{"formula": "NaLi3SiO4", "sg": "I41/a", "case": "Al on Si's site", "xc": "r2SCAN with HSE06 band edges", "remark": "further charges may be stable", "zero-phonon energy for electron capture at a centre of charge 0 [eV]": 4.12, "relaxation energy E_rel (electron capture, initial charge 0) [eV]": 1.39, "average vibrational quantum for electron capture by a centre of charge 0 [meV]": 70, "lower bound on the Huang–Rhys factor S for electron capture in charge state 0": 19.9, "classical energy barrier to non-radiative electron capture by the defect in charge state 0 [eV]": 1.35, "emission peak energy for radiative electron capture in charge state 0 [eV]": 2.73}
{"formula": "3R-CuLaO₂", "case": "Cu vacancy (V_Cu), at the allowed chemical potentials that minimize its formation energy", "xc": "r2SCAN with HSE06 band edges", "remark": "further charges may be stable", "defect formation energy ΔHD,q (q = 0, EF = EV) [eV]": 2.02, "defect formation energy ΔHD,q (q = -1, EF = EV) [eV]": 2.73}
{"formula": "CdHgS₂(100) slab", "sg": "Pna2₁, no. 33", "case": "CdHgS2 termination above CdHgS2, from the bulk band edges", "xc": "HSE", "VBM depth below vacuum [eV]": 6.35}
{"formula": "CsDyS₄", "sg": "P4/nbm, no. 125", "case": "Cl-on-S substitution (Cl_S)", "xc": "r2SCAN+rVV10 with HSE06 band edges", "remark": "4f levels left out", "transition level ε(+1/0) measured from the VBM [eV]": 0.39, "transition level ε(+1/0) measured down from the CBM [eV]": 1.60, "transition level ε(0/-1) measured from the VBM [eV]": 0.57, "transition level ε(0/-1) measured down from the CBM [eV]": 1.43}
{"formula": "Ta₃W(110) slab", "sg": "Cmmm, no. 65", "case": "2 Ta termination above TaW and, on the other side, TaW termination above 2 Ta", "xc": "r²SCAN", "mean E_surf [J/m^2]": 3.15, "azimuthally averaged mean surface stress (tensile > 0) [N/m]": 2.8}
{"formula": "SrCuAs", "sg": "P63/mmc", "case": "Mg on Cu's site", "xc": "HSE", "transition level ε(+1/0) measured from the VBM [eV]": 0.51, "transition level ε(+1/0) measured down from the CBM [eV]": 0.03}
{"formula": "AlB2-type yttrium disilicide", "case": "dilute solid solution of antimony", "xc": "r²SCAN", "remark": "it replaces Si", "solution energy referenced to the solute chemical potential at saturation [eV]": 1.95, "misfit volume ΔV [Å³ per solute atom]": 22.0, "binding energy Eb of the most strongly bound adjacent solute–vacancy pair [eV]": 1.01}
{"formula": "Hf₃O₈Zr", "sg": "P1̄, no. 2", "case": "Hf vacancy (V_Hf), on the 2i (0.22, 0.21, 0.48) site", "xc": "r2SCAN with HSE06 band edges", "remark": "further charges may be stable", "no. of unpaired electrons for defect charge +1": 1, "no. of unpaired electrons for defect charge 0": 0.00, "no. of unpaired electrons for defect charge -3": 1, "no. of unpaired electrons for defect charge -4": 0.00}
{"formula": "dicobalt nitride (Co₂N)", "sg": "Pnnm, no. 58", "case": "(010) surface, a half-occupied layer of N termination above Co", "xc": "r²SCAN", "E_surf [J/m^2]": 1.60}
{"formula": "CdCl₂SSn", "sg": "Cmcm, no. 63", "xc": "r2SCAN+rVV10", "theoretical smallest direct gap [eV]": 2.91, "theoretical Eg (with SOC) [eV]": 2.82, "experiment": "CdCl2SSn (orthorhombic): band gap = 2.87 eV"}
{"formula": "Ag₂GeS₄Sn", "sg": "Pmn2₁, no. 31", "case": "Ag vacancy (V_Ag), at the allowed chemical potentials that minimize its formation energy", "xc": "r2SCAN with HSE06 band edges", "defect formation energy ΔHD,q (q = +1, EF = EV) [eV]": 1.85, "defect formation energy ΔHD,q (q = 0, EF = EV) [eV]": 1.22, "defect formation energy ΔHD,q (q = -1, EF = EV) [eV]": 1.26}
{"formula": "SrHfPt", "sg": "P4/nmm", "case": "(103) surface, ending in Sr over HfPt", "xc": "r²SCAN", "E_surf [J/m^2]": 0.92}
{"formula": "Al₂Ba₂CaP₄", "sg": "C2/m, no. 12", "case": "Ca antisite on the Ba site (Ca_Ba), at the allowed chemical potentials that minimize its formation energy", "xc": "r2SCAN+rVV10 with HSE06 band edges", "defect formation energy ΔHD,q (q = +2, EF = EV) [eV]": 0.86, "defect formation energy ΔHD,q (q = 0, EF = EV) [eV]": 0.43}
{"formula": "nickel(II) orthosilicate spinel(100) slab", "case": "a half-occupied layer of Ni₂O₄ termination above Si, Ni₂O₄, Si, Ni₂O₄, Si, Ni₂O₄ and Si, from the bulk band edges", "xc": "r2SCAN+U", "electron affinity [eV]": 3.74}
{"formula": "3R-WS2", "sg": "R3m", "case": "(0001) surface, ending in S over W, from the bulk band edges", "xc": "HSE", "VBM depth below vacuum [eV]": 5.40, "experiment": "WS2 (R3m): ionisation energy = 5.74 eV (film, 1 layer)"}
{"formula": "6H-perovskite Ba₃O₉Sb₂Zn", "case": "neutral Zn vacancy (V_Zn), Zn-rich limit", "xc": "r²SCAN", "formation energy E_f [eV]": 6.83}